DFT results

silver aluminate [No. 33], Ge replacing Al (Ge_Al), 1 out of 8 by r2SCAN+rVV10 -> computed max. energy gap near EF 1.058 eV, computed energy separation between the highest filled and lowest empty states 0.000 eV [expt.: undoped AgAlO2 (Pna21): band gap = 2.83 eV]